{"formula": "HfMoC2", "sg": "P-3m1", "xc": "PBE", "lattice parameter a [Å]": 3.155, "cell parameter along the c axis [Å]": 5.544}
{"formula": "NbTi3Si3Ge", "sg": "Pm", "case": "neutral Ge on the Si site (site 3 of 3), 32-atom cell, μi = μi(pure element)", "xc": "r²SCAN", "remark": "doubtful: it includes the strain energy of another functional's geometry", "E_form [eV]": 0.3}
{"formula": "stishovite (silicon dioxide)", "sg": "P42/mnm", "case": "P-on-O substitution, 1/16 substitution", "xc": "r²SCAN", "remark": "doubtful", "substitutional energy [eV]": 10.3}
{"formula": "BVS4", "sg": "I-4", "xc": "PET-OMat-S (machine-learned potential)", "bulk elastic modulus [GPa]": 20}
{"formula": "vacancy-ordered double perovskite Rb2WCl6(1 1 1) surface", "case": "t_film = 5.7 Å", "xc": "r2SCAN+rVV10", "E_vac − EF [eV]": 4.0}
{"formula": "antifluorite Mg2Sn", "sg": "Fm-3m", "xc": "SCAN", "electronic DOS in a window of about ±0.4 eV centered on the Fermi energy [states/eV per atom]": 0.098}
{"formula": "KNbO3", "sg": "Amm2", "case": "neutral O vacancy (5-fold site), 30-atom cell, from the pure elements", "xc": "r²SCAN", "E_form [eV]": 6.2}
{"formula": "ordered In0.4Ga0.6Sb", "sg": "Imm2", "xc": "PBEsol", "computed VBM–CBM gap [eV]": 0.0, "experiment": "In0.4Ga0.6Sb (alloy, F-43m): band gap = 0.4 eV (polycrystal, 300 K, electrical and optical)"}
{"formula": "zirconium(IV) sulfide(0 0 1) surface", "sg": "P21/c", "case": "t_film = 6.2 Å", "xc": "PBEsol", "surface energy per unit area [J/m²]": 0.6}
{"formula": "Cu2InAlO4", "sg": "P-3m1", "case": "(10-10) surface, 5.3 Å film", "xc": "LDA", "conduction band minimum below the vacuum level [eV]": 4.8}
{"formula": "AlInSc2O6", "sg": "R3", "xc": "SCAN", "hole conductivity effective mass (directional harmonic mean) [mₑ]": 1.775}
{"formula": "ordered Al0.5Ga0.5P", "sg": "P-4m2", "xc": "PBEsol", "average ε∞": 9.453, "zero-frequency electronic refractive index (directional average)": 3.075}
{"formula": "Te2As2S", "sg": "C2/m", "xc": "PET-OMat-S+D3(BJ) (machine-learned potential)", "remark": "doubtful: it relaxed to a cell whose proportions differ from the given one's by over 8%", "volume per atom [Å^3/atom]": 25}
{"formula": "ordered Ge0.75Si0.25(11-20) surface", "sg": "P3m1", "case": "12.0 Å thick hydrogen-passivated film", "xc": "r²SCAN", "computed direct band gap [eV]": 1.265}
{"formula": "ordered Hf0.5Zr0.5N(1 1 0) surface", "sg": "P4/mmm", "case": "t_film = 9.0 Å", "xc": "PBEsol", "E_vac − EF [eV]": 2.2}
{"formula": "Hf2Ti5N7", "sg": "P-1", "case": "Sn substituting for Ti (site 3 of 3), 1 in 10", "xc": "PBE", "electronic DOS in a window of about ±0.4 eV centered on the Fermi energy [states/eV per atom]": 0.377}
{"formula": "WZ indium(III) phosphide", "xc": "PBEsol", "lattice parameter a [Å]": 4.142, "cell parameter along the c axis [Å]": 6.799, "density [g/cm³]": 4.792, "average nearest-neighbor distance ⟨dNN⟩ [Å]": 2.539, "minimum nearest-neighbour distance [Å]": 2.539, "experiment": "InP (F-43m): density = 4.79 g/cm³ (300 K); InP (P63mc): a = 4.142, c = 6.801 Å (nanostructure, X-ray diffraction)"}
{"formula": "CsCl-type iron monoaluminide(1 1 0) surface", "case": "t_film = 6.1 Å", "xc": "optB86b-vdW", "E_vac − EF [eV]": 4.9}
{"formula": "rutile vanadium(IV) oxide(0 0 1) surface", "sg": "P42/mnm", "case": "t_film = 5.6 Å", "xc": "PBEsol", "electronic DOS in a window of about ±0.2 eV centered on the Fermi energy [states/eV per atom]": 0.490, "DOS spin polarization near EF [%]": 93.30, "highest spin magnetic moment among all atomic sites [μB]": 0.808}
{"formula": "TiNbB2", "sg": "Amm2", "xc": "PBEsol", "electronic DOS in a window of about ±0.2 eV centered on the Fermi energy [states/eV per atom]": 0.404, "mean magnitude of the group velocity on the Fermi surface [10⁵ m/s]": 4.367}
{"formula": "Zn3GeO4", "sg": "R3m", "case": "neutral Ge vacancy, 32-atom cell, μi = μi(pure element)", "xc": "rev-vdW-DF2", "E_form [eV]": 0.2}
{"formula": "Fe3Sn", "sg": "P63/mmc", "case": "(0001) surface, 8.5 Å film", "xc": "PBEsol", "surface energy per unit area [J/m²]": 1.7}
{"formula": "Ta5NbN6(10-10) surface", "sg": "P-62m", "case": "t_film = 13.5 Å", "xc": "PET-OMat-S (machine-learned potential)", "surface energy per unit area [J/m²]": 2.8}
{"formula": "ordered Sc0.5Al0.5N(1 1 0) surface", "sg": "P4/mmm", "case": "t_film = 12.9 Å", "xc": "PBEsol", "average nearest-neighbor distance ⟨dNN⟩ [Å]": 2.089, "film thickness measured between the outermost atomic centers [Å]": 10.84, "minimum nearest-neighbour distance [Å]": 1.982}